DFT results

ZrHfN2 in P4/mmm, No. 123 by r2SCAN => near-Fermi-level density of states (DOS, window half-width ≈ 0.2 eV) 0.291 states/eV per atom, average Fermi velocity 10.73 10⁵ m/s
Hf2GeSiO8 in I-4, No. 82, -1.2% equibiaxial strain in (110) by PBEsol => computed lowest direct band-gap energy E_dir 4.652 eV
YGa3InN5 in Imm2 by r2SCAN => atomic volume 11.2 Å³/atom
TiMoN2 in P63/mmc, No. 194 by PBE+rVV10L => near-Fermi-level density of states (DOS, window half-width ≈ 0.2 eV) 0.393 states/eV per atom
LaIrP in I41md, No. 109, -0.75% equibiaxial strain in (110) by r2SCAN (remark: without LO-TO splitting) => top zone-centre optical mode 340 cm⁻¹
CuAu-type InGaAs2 by PBE+D3(BJ) (remark: without LO-TO splitting) => top zone-centre optical mode 238 cm⁻¹
Ti2NbCN2 in P-3m1, -4.5% biaxial strain in the (0001) plane, other dimensions held by r2SCAN (remark: doubtful: the k-mesh, or the interpolation on it, may be too coarse) => near-Fermi-level density of states (DOS, window half-width ≈ 0.2 eV) 0.324 states/eV per atom
niobium-three-tin (Nb3Sn) in Pm-3m, No. 221 by r2SCAN => formation enthalpy -0.13 eV/atom; vs experiment: NbSn0.3333 (alloy, Pm-3n): formation enthalpy -21.59 kJ/mol, or -0.1678 eV/atom (298 K, Knudsen effusion mass spectrometry at high temperature)
Rb2MnF4 in I4/mmm by PBEsol => ρ 4.114 g/cc, mean nearest-neighbour (NN) spacing 2.290 Å, length of lattice vector a 4.213 Å, unit-cell parameter c 13.73 Å, average nearest-neighbor distance at the 9-coordinate Rb site 2.924 Å; vs experiment: density 3.95 g/cm³ (K2NiF4 type, 293 K, pycnometry), a = 4.23 Å (K2NiF4 type, single crystal, 300 K, X-ray diffraction)
SbGaSe2Te in P3m1 by PBEsol+D3(BJ) => near-Fermi-level density of states (DOS, window half-width ≈ 0.4 eV) 0.281 states/eV per atom
ZrHf3O8 in P2/m, No. 10, at the lattice parameters of ZrTi3O8 by LDA (remark: without LO-TO splitting) => top zone-centre optical mode 899 cm⁻¹
W3MoS3Se5 in P3m1, No. 156 by GFN1-xTB (tight binding) (remark: doubtful) => directional harmonic mean hole mass ⟨1/mh*⟩⁻¹ 1.783 mₑ